Compound	Symmetry	Case	expt.	Theory	Result
Sc2InGaO6	P-3m1	at 1.5 GPa	-	hybrid DFT (HSE06)	lattice constant a 3.354 Å; lattice constant c 12.35 Å; density 5.113 g/cm³; mean distance to the nearest neighbour 2.055 Å; shortest distance from O to its first shell of neighbours 1.936 Å; longest distance from O to its first shell of neighbours 2.201 Å
yttrium carbide Y<sub>3</sub>C<sub>2</sub>	P-3m1	-	-	DFT (r2SCAN)	lattice constant a 3.634 Å; lattice constant c 9.306 Å; density 4.535 g/cm³; mean distance to the nearest neighbour 2.436 Å
Ga3NPAs	Cm	-	-	DFT (r2SCAN)	lattice constant a 12.23 Å; lattice constant b 3.683 Å; lattice constant c 5.158 Å; density 5.184 g/cm³; mean distance to the nearest neighbour 2.117 Å; mean distance from Ga to its nearest neighbour 2.007 Å
L12 Pt<sub>3</sub>Ag	Pm-3m	-	a = 3.88 Å (γ, L1_2 (AuCu3 type), composition approximate)	DFT (r2SCAN)	lattice constant a 3.967 Å; density 18.43 g/cm³; mean distance to the nearest neighbour 2.805 Å
Cd2Rh2Ge	C2/m	-	-	DFT (r2SCAN)	lattice constant a 9.113 Å; lattice constant b 5.695 Å; lattice constant c 3.711 Å; density 9.501 g/cm³; mean distance to the nearest neighbour 2.562 Å; mean distance from Cd to its 6 nearest neighbours 2.866 Å
intermetallic Rh<sub>7</sub>Pt	Fm-3m	-	-	DFT (r2SCAN)	lattice constant a 7.636 Å; density 13.66 g/cm³; mean distance to the nearest neighbour 2.700 Å
intermetallic TaNbCo<sub>3</sub>Cu	R3m	(0001) plane strained biaxially by +1.5%	-	DFT (r2SCAN)	lattice constant a 4.861 Å; lattice constant c 11.31 Å; density 11.06 g/cm³; mean distance to the nearest neighbour 2.472 Å; shortest distance from Nb to its first shell of neighbours 2.694 Å; longest distance from Nb to its first shell of neighbours 2.942 Å
tin silicide SnSi<sub>3</sub>	Imm2	+1.6% uniaxial strain parallel to [001]	-	hybrid DFT (HSE06)	lattice constant a 4.010 Å; lattice constant b 13.23 Å; lattice constant c 7.096 Å; density 3.581 g/cm³; mean distance to the nearest neighbour 2.424 Å; shortest distance from Si to its first shell of neighbours 2.374 Å
zirconium boride Zr<sub>3</sub>B<sub>4</sub>	Immm	-	-	DFT (r2SCAN)	lattice constant a 3.212 Å; lattice constant b 3.553 Å; lattice constant c 14.89 Å; density 6.195 g/cm³; mean distance to the nearest neighbour 2.149 Å; mean distance from Zr to its 6 nearest neighbours 2.546 Å
antiperovskite Na<sub>3</sub>OI	-	-	a = 4.689 Å (295 K, powder X-ray diffraction)	DFT-PBEsol	lattice constant a 4.672 Å; density 3.451 g/cm³; mean distance to the nearest neighbour 2.529 Å
H<sub>3</sub>S<sub>2</sub>	P1	P = 1.5 GPa	-	HSE06+D3	lattice constant a 3.931 Å; lattice constant b 5.608 Å; lattice constant c 6.713 Å; density 1.598 g/cm³; mean distance to the nearest neighbour 1.344 Å; shortest distance from S to its first shell of neighbours 1.337 Å
intermetallic Ti<sub>5</sub>Ga	Cmmm	-	-	DFT (r2SCAN)	lattice constant a 4.031 Å; lattice constant b 12.30 Å; lattice constant c 4.008 Å; density 5.166 g/cm³; mean distance to the nearest neighbour 2.842 Å; mean distance from Ga to its 12 nearest neighbours 2.853 Å
Sr2OI2	Ibam	-1% biaxial strain in the (100) plane	Sr2OI2 (Ibam): a = 7.452, b = 12.983, c = 6.492 Å (re-indexing of a published X-ray powder pattern, on the paper's own axes)	DFT (r2SCAN)	lattice constant a 7.685 Å; lattice constant b 12.96 Å; lattice constant c 6.444 Å; density 4.606 g/cm³; mean distance to the nearest neighbour 2.780 Å; shortest distance from O to its first shell of neighbours 2.374 Å
Cu2GeS3	Imm2	+1.2% uniaxial strain along [001]	unstrained Cu2GeS3 (tetragonal): density 4.43 g/cm³ (300 K, low-temperature allotrope)	DFT (r2SCAN)	lattice constant a 3.728 Å; lattice constant b 11.06 Å; lattice constant c 5.339 Å; density 4.462 g/cm³; mean distance to the nearest neighbour 2.249 Å; shortest distance from Cu to its first shell of neighbours 2.277 Å
lanthanum lutetium oxide LaLuO<sub>3</sub>	R-3	-	-	DFT (r2SCAN)	lattice constant a 5.890 Å; lattice constant c 15.47 Å; density 7.755 g/cm³; mean distance to the nearest neighbour 2.236 Å
Sc2GaN3	I4/mmm	at 9 GPa	-	hybrid DFT (HSE06)	lattice constant a 3.098 Å; lattice constant c 13.01 Å; density 5.365 g/cm³; mean distance to the nearest neighbour 2.122 Å; shortest distance from N to its first shell of neighbours 2.121 Å; longest distance from N to its first shell of neighbours 2.258 Å
SnGe3SeTe3	Pm	-1% biaxial strain in the (001) plane	-	r²SCAN+rVV10	lattice constant a 4.687 Å; lattice constant b 4.069 Å; lattice constant c 11.67 Å; density 5.954 g/cm³; mean distance to the nearest neighbour 2.696 Å; shortest distance from Ge to its first shell of neighbours 2.518 Å
LaTaO4	Cmc21	-3.6% biaxial strain in the (010) plane	LaTaO4 (Cmc21): a = 3.935, b = 14.757, c = 5.633 Å (diffraction, on the paper's own axes)	DFT (r2SCAN)	lattice constant a 3.810 Å; lattice constant b 15.33 Å; lattice constant c 5.445 Å; density 8.018 g/cm³; mean distance to the nearest neighbour 2.012 Å; shortest distance from O to its first shell of neighbours 1.895 Å
BeZnSi<sub>2</sub>As<sub>4</sub>	I-4	-	-	DFT (r2SCAN)	lattice constant a 5.464 Å; lattice constant c 10.81 Å; density 4.427 g/cm³; mean distance to the nearest neighbour 2.319 Å
Sc4HfTiIn6	I4/mmm	+0.75% biaxial strain in the (001) plane	-	DFT (r2SCAN)	lattice constant a 4.464 Å; lattice constant c 26.18 Å; density 6.972 g/cm³; mean distance to the nearest neighbour 3.107 Å; shortest distance from Hf to its first shell of neighbours 3.075 Å; longest distance from Hf to its first shell of neighbours 3.157 Å
Ga<sub>3</sub>AlP<sub>2</sub>Sb<sub>2</sub>	P3m1	-1% uniaxial strain parallel to [11-20]	-	DFT (r2SCAN)	lattice constant a 4.090 Å; lattice constant c 13.57 Å; density 4.606 g/cm³; mean distance to the nearest neighbour 2.444 Å; shortest distance from Sb to its first shell of neighbours 2.567 Å; longest distance from Sb to its first shell of neighbours 2.652 Å
magnesium cadmium zinc sulfide Mg<sub>2</sub>CdZn<sub>2</sub>S<sub>5</sub>	I-4m2	-	-	DFT (r2SCAN)	lattice constant a 3.945 Å; lattice constant c 28.12 Å; density 3.430 g/cm³; mean distance to the nearest neighbour 2.406 Å; shortest distance from Cd to its first shell of neighbours 2.528 Å; longest distance from Cd to its first shell of neighbours 2.528 Å
niobium arsenide NbAs	I4<sub>1</sub>md	(110) plane strained biaxially by +2%	unstrained NbAs (I41md): a = 3.449, c = 11.665 Å; unstrained NbAs (tetragonal, I41md): density 7.93 g/cm³	DFT (r2SCAN)	lattice constant a 3.477 Å; lattice constant c 12.02 Å; density 7.673 g/cm³; mean distance to the nearest neighbour 2.622 Å; shortest distance from As to its first shell of neighbours 2.622 Å; longest distance from As to its first shell of neighbours 2.686 Å
yttrium scandium indium nitride YSc<sub>2</sub>InN<sub>4</sub>	P4/mmm	-	-	DFT (r2SCAN)	lattice constant a 4.659 Å; lattice constant c 4.669 Å; density 5.730 g/cm³; mean distance to the nearest neighbour 2.329 Å